Computed values

TcSrO3 [Imma, orthorhombic]
functional: r2SCAN meta-GGA
highest magnetic moment on any atom: 1.49 μ_B
Js: 0.00 T
E(lowest non-FM order) − E(FM): -360 meV per magnetic atom
experiment: TcSrO3 (perovskite, Pnma): ordered moment = 1.9 μB (powder, for Tc, earlier experiment)

Mo2Tm2O7 [Cmc21, orthorhombic]
functional: r2SCAN+U
remark: 4f moments left out
highest magnetic moment on any atom: 1.03 μ_B
Js: 0.00 T
E(lowest non-FM order) − E(FM): -39 meV per magnetic atom

MoVBa2O6 [Fm-3m, cubic]
functional: r2SCAN meta-GGA
highest magnetic moment on any atom: 1.58 μ_B
Js: 0.00 T
absolute value of the spin polarization at EF: 0.00 %
E(lowest non-FM order) − E(FM): -156 meV per magnetic atom

Ti2O3 [Fddd]
functional: r2SCAN+U
highest magnetic moment on any atom: 0.69 μ_B
Js: 0.00 T
E(lowest non-FM order) − E(FM): -47 meV per magnetic atom

Ti2MnO4 [Pnnm, orthorhombic]
functional: r2SCAN meta-GGA
highest magnetic moment on any atom: 3.90 μ_B
Js: 0.45 T
E(lowest non-FM order) − E(FM): 5 meV per magnetic atom

NiTe2 [Pa-3]
functional: r2SCAN meta-GGA
highest magnetic moment on any atom: 0.84 μ_B
Js: 0.00 T
absolute value of the spin polarization at EF: 0.00 %
E(lowest non-FM order) − E(FM): -31.2 meV per magnetic atom

HfTa4MoAs6 [P-6m2]
functional: r2SCAN meta-GGA
remark: the magnetic order is undecided
highest magnetic moment on any atom: 0.06 μ_B
Js: 0.01 T
absolute value of the spin polarization at EF: 14 %

Bi4AsO4Te [Cmmm, orthorhombic]
functional: r2SCAN meta-GGA
highest magnetic moment on any atom: 0.19 μ_B
Js: 0.02 T
absolute value of the spin polarization at EF: 21 %

L12 GaFe3
functional: r2SCAN meta-GGA
highest magnetic moment on any atom: 2.60 μ_B
Js: 1.75 T
absolute value of the spin polarization at EF: 48 %
E(lowest non-FM order) − E(FM): 155 meV per magnetic atom
experiment: GaFe3 (Fm-3m): ordered moment = 1.7 μB (for Fe)

Mn2MgCaO4 [Pc, monoclinic]
functional: r2SCAN meta-GGA
highest magnetic moment on any atom: 3.89 μ_B
Js: 0.00 T
E(lowest non-FM order) − E(FM): -126 meV per magnetic atom

VS3 [Pnnm, orthorhombic]
functional: r2SCAN meta-GGA
highest magnetic moment on any atom: 1.70 μ_B
Js: 0.00 T
E(lowest non-FM order) − E(FM): -16 meV per magnetic atom

CrLi3F6 [P21/c, monoclinic]
functional: r2SCAN+U
remark: the magnetic order is undecided
highest magnetic moment on any atom: 2.40 μ_B
Js: 0.36 T
E(lowest non-FM order) − E(FM): 0.0 meV per magnetic atom

In4NiEu [Cmcm, orthorhombic]
functional: r2SCAN meta-GGA
highest magnetic moment on any atom: 6.85 μ_B
Js: 0.00 T
absolute value of the spin polarization at EF: 0.00 %
E(lowest non-FM order) − E(FM): -15 meV per magnetic atom

orthorhombic NiPrO3
functional: r2SCAN meta-GGA
remark: 4f moments left out
highest magnetic moment on any atom: 0.98 μ_B
Js: 0.21 T
absolute value of the spin polarization at EF: 100 %
E(lowest non-FM order) − E(FM): 15 meV per magnetic atom

AlCo2Pr2 [C2/c, monoclinic]
functional: r2SCAN meta-GGA
remark: 4f moments left out
highest magnetic moment on any atom: 1.25 μ_B
Js: 0.00 T
absolute value of the spin polarization at EF: 0.00 %
E(lowest non-FM order) − E(FM): -24 meV per magnetic atom

AlCo2Fe3 [P4/mmm, tetragonal]
functional: r2SCAN meta-GGA
remark: the magnetic order is undecided
highest magnetic moment on any atom: 2.89 μ_B
Js: 1.79 T
absolute value of the spin polarization at EF: 25 %
E(lowest non-FM order) − E(FM): 2 meV per magnetic atom

VGe2 [P6222, hexagonal]
functional: r2SCAN meta-GGA
highest magnetic moment on any atom: 0.44 μ_B
Js: 0.11 T
absolute value of the spin polarization at EF: 34 %
E(lowest non-FM order) − E(FM): 8 meV per magnetic atom

Pu2Te5 [Cmcm, orthorhombic]
functional: r2SCAN+D4
remark: the magnetic order is undecided
highest magnetic moment on any atom: 5.03 μ_B
Js: 0.54 T
absolute value of the spin polarization at EF: 77 %

V3Ta3Ce2S12 [P-62m, hexagonal]
functional: r2SCAN meta-GGA
highest magnetic moment on any atom: 1.48 μ_B
Js: 0.06 T
absolute value of the spin polarization at EF: 35 %
E(lowest non-FM order) − E(FM): -90 meV per magnetic atom

VTiSr2O6 [I4/mmm, tetragonal]
functional: r2SCAN+U
highest magnetic moment on any atom: 0.75 μ_B
Js: 0.00 T
E(lowest non-FM order) − E(FM): -18 meV per magnetic atom

CrAcO3 [Pm-3m, cubic]
functional: DFT (PBEsol)
highest magnetic moment on any atom: 2.13 μ_B
Js: 0.00 T
E(lowest non-FM order) − E(FM): -251 meV per magnetic atom

inverse spinel Ga2NiO4 [Imma, orthorhombic]
functional: r2SCAN+U
highest magnetic moment on any atom: 1.69 μ_B
Js: 0.00 T
E(lowest non-FM order) − E(FM): -6 meV per magnetic atom

MoO2 [I4/m]
functional: r2SCAN+U
highest magnetic moment on any atom: 1.17 μ_B
Js: 0.53 T
E(lowest non-FM order) − E(FM): 34 meV per magnetic atom

Li3MgNiO2F3 [P2/m]
functional: r2SCAN meta-GGA
highest magnetic moment on any atom: 1.60 μ_B
Js: 0.00 T
E(lowest non-FM order) − E(FM): -79 meV per magnetic atom

RuCr [Pmma, orthorhombic]
functional: r2SCAN meta-GGA
highest magnetic moment on any atom: 2.38 μ_B
Js: 0.00 T
absolute value of the spin polarization at EF: 0.00 %
E(lowest non-FM order) − E(FM): -28 meV per magnetic atom

VNa2O3 [Cmc21, orthorhombic]
functional: r2SCAN+U
remark: the magnetic order is undecided
highest magnetic moment on any atom: 0.75 μ_B
Js: 0.14 T
E(lowest non-FM order) − E(FM): 0.2 meV per magnetic atom

BaBiFeTiO6 [Pmc21]
functional: r2SCAN+U
highest magnetic moment on any atom: 3.91 μ_B
Js: 0.00 T
E(lowest non-FM order) − E(FM): -70 meV per magnetic atom

Ni4Bi4O11 [Pnma, orthorhombic]
functional: r2SCAN+U
highest magnetic moment on any atom: 1.67 μ_B
Js: 0.00 T
E(lowest non-FM order) − E(FM): -14.3 meV per magnetic atom

Pt3Co [Cmmm, orthorhombic]
functional: r2SCAN meta-GGA
highest magnetic moment on any atom: 2.27 μ_B
Js: 0.62 T
absolute value of the spin polarization at EF: 1 %
E(lowest non-FM order) − E(FM): 26 meV per magnetic atom
experiment: Pt3Co (Cu3Au type, Pm-3m): ordered moment = 1.64 μB (for Co, atomically ordered); Pt3Co (Pm-3m): saturation magnetisation = 0.377 T

Sr3ON4 [I4/mmm]
functional: r2SCAN+rVV10
highest magnetic moment on any atom: 0.31 μ_B
Js: 0.00 T
E(lowest non-FM order) − E(FM): -76 meV per magnetic atom

ScNiO3 [R3, rhombohedral]
functional: r2SCAN+U
highest magnetic moment on any atom: 1.57 μ_B
Js: 0.23 T
E(lowest non-FM order) − E(FM): 12.1 meV per magnetic atom

CuMg2Se6 [Pbca]
functional: r2SCAN+rVV10
remark: the magnetic order is undecided
highest magnetic moment on any atom: 0.07 μ_B
Js: 0.01 T
absolute value of the spin polarization at EF: 7 %
E(lowest non-FM order) − E(FM): 1 meV per magnetic atom